the gold nickel oxide AuNiO₂ (R3̄m) was studied in optB88-vdW, where its calculated energy gap equals 0.00 eV.
Within r2SCAN+SOC, Ti2Al3Pt3 (R-3m) (1 + 1 superlattice) is found to have a volume per atom of 15.1 Å³/atom.
Within PBEsol, CsRbKCu₃AsP (R3m) (1 + 1 superlattice) is found to have a volume per atom of 26.4 Å³/atom.
Within PBEsol, intermetallic YZrNi₂Al (Imm2) is found to have an enthalpy of formation of -0.49 eV/atom.
Within HSE12, CaLaTeSe (P4mm) (4 + 4 superlattice) is found to have a DOS near E_F (about ±0.4 eV) of 0.297 states/eV per atom.
Within rev-vdW-DF2, vanadium(IV) selenide (P3̄m1) is found to have a volume per atom of 19.7 Å³/atom.
Within PBEsol, intermetallic Zr₄MnFe₃ (P4/mmm) is found to have a volume per atom of 15.3 Å³/atom.
MnP-type zirconium monotelluride was studied in r2SCAN, where its volume per atom equals 24.8 Å³/atom. In experiments on it, the volume is 24.20 Å³/atom (293 K, diffraction).